| formula | space group | case | experiment | theory | remark | result |
|---|---|---|---|---|---|---|
| IrAgCd4Al2 | R3m | at 15 GPa | - | PBE | - | D(E) averaged from about 0.2 eV below to about 0.2 eV above EF 0.273 states/eV per atom |
| hafnium vanadium chromium nitride Hf4VCr2N7 | C2/m, No. 12 | - | - | MACE-MPA-0 (machine-learned potential) | - | formation energy -1.31 eV/atom |
| WMoTe4 | - | sheet, +0.8% biaxial strain in its plane | - | PET-MAD-S 1.6 (machine-learned potential) | - | E_strain 1.443 meV atom⁻¹; avg. in-plane σ2D (tension > 0) 0.780 N/m |
| YS | Fm-3m | on the lattice of LaS | YS (Fm-3m): longitudinal speed of sound = 5.79 km/s (from the elastic constants, on a single crystal); unstrained YS (Fm-3m): transverse speed of sound = 3.181 km/s (single crystal, isotropic average of ultrasonic single-crystal elastic constants), Debye temperature = 370 K (from elastic constants, calculated from measured sound velocities, sound velocity) | PET-MAD-S 1.6 (machine-learned potential) | - | longitudinal sound velocity vl (polycrystalline) 4.629 km s⁻¹; aggregate shear-wave velocity VS 2.851 km s⁻¹; θD from elastic constants 317.8 K |
| HfGe3Si2N8 | Pm, No. 6 | - | - | LDA | doubtful | hole effective mass (harmonic mean over directions) 1.561 m₀ |
| zinc blende BeSe | F-43m, No. 216 | ε_[110] = -2%, uniaxial | - | PET-OMAD-S (machine-learned potential) | - | volume 16.7 Å³/atom |
| RuRh2Co3 | P3m1 | - | - | PBE | - | D(E) averaged from about 0.2 eV below to about 0.2 eV above EF 1.105 states/eV per atom; spin polarization near the Fermi level -13.59 %; maximum spin magnetic moment on a single atom 1.778 μB |
| BAs | P63/mmc, No. 194 | - | - | rev-vdW-DF2 | doubtful | unit cell dimension c 7.327 Å |